Simulation summary

Within LDA, LiAg3H4F8 (R-3m) (at p = 1.5 GPa) is found to have a V/N of 11.3 Å3/atom.
Within PET-OMat-S (machine-learned potential), K3ScI6 (Fm-3m) is found to have a V/N of 48.5 Å3/atom.
Within r2SCAN+rVV10, tungsten(VI) chloride (Im-3m) (-0.5% isotropic strain within the (001) plane) is found to have a V/N of 33.6 Å3/atom. In experiments on unstrained WCl6 (R-3), the volume is 25.50 Å³/atom (diffraction).
LaSbTe (P4/nmm) (+1.6% isotropic strain within the (110) plane) was studied in GGA-PBE, where its V/N equals 32.3 Å3/atom.